{"formula": "Zr₄Au", "sg": "I4/mmm", "xc": "HSE06", "remark": "without LO-TO splitting", "highest zone-center phonon [cm⁻¹]": 190}
{"formula": "Ti₃Nb₃Au₂", "sg": "R32", "xc": "PBEsol", "volume [Å³ per atom]": 16.7}
{"formula": "Hg₂PCl₂", "sg": "C2/m", "xc": "MS0", "volume [Å³ per atom]": 24.3}
{"formula": "CaHfSb₂", "sg": "R3m", "xc": "MACE-MPA-0 (machine-learned potential)", "lowest optical phonon at the zone centre (negative if imaginary) [cm⁻¹]": 98.04}
{"formula": "TaNiCu4", "sg": "F-43m", "xc": "PBEsol+DMFT", "largest lasting moment of a d shell in the paramagnet [μB]": 0.066, "largest instantaneous moment of a d shell [μB]": 1.021, "mass enhancement of the quasiparticles": 1.086}
{"formula": "Na₂TiSe₃", "sg": "Imm2", "xc": "PBEsol", "lowest optical phonon at the zone centre (negative if imaginary) [cm⁻¹]": 34.02, "mean electronic relative permittivity": 4.560, "long-wavelength refractive index (mean over directions)": 2.135}
{"formula": "Fr4ZnP2", "sg": "R-3m", "xc": "r2SCAN", "electron effective mass [electron masses]": 0.24}
{"formula": "K₂PbSTe", "sg": "P2₁/m", "case": "+1.2% shear strain between [100] and [010]", "xc": "r2SCAN", "lowest optical phonon at the zone centre (negative if imaginary) [cm⁻¹]": 35.62, "mean electronic relative permittivity": 5.010, "long-wavelength refractive index (mean over directions)": 2.238}
{"formula": "InAl3PSb3", "sg": "R3m", "case": "-3% uniaxial strain along [11-20]", "xc": "HSE06", "computed band gap [eV]": 0.89}
{"formula": "rock-salt HfN", "sg": "Fm-3m", "case": "-1.2% uniaxial strain along [111]", "xc": "HSE06", "volume [Å³ per atom]": 11.5, "experiment": "unstrained HfN (Fm-3m): volume = 11.53 Å³/atom (diffraction)"}
{"formula": "Mg₂ScWO₆", "sg": "R3", "xc": "SCAN+rVV10", "density of states within about 0.4 eV of the Fermi level [states/eV per atom]": 0.548}
{"formula": "hexagonal Sb₂Te", "sg": "P3̄m1", "case": "-0.75% biaxial strain in the (10-10) plane", "xc": "r²SCAN+D3(BJ)", "volume [Å³ per atom]": 31.4}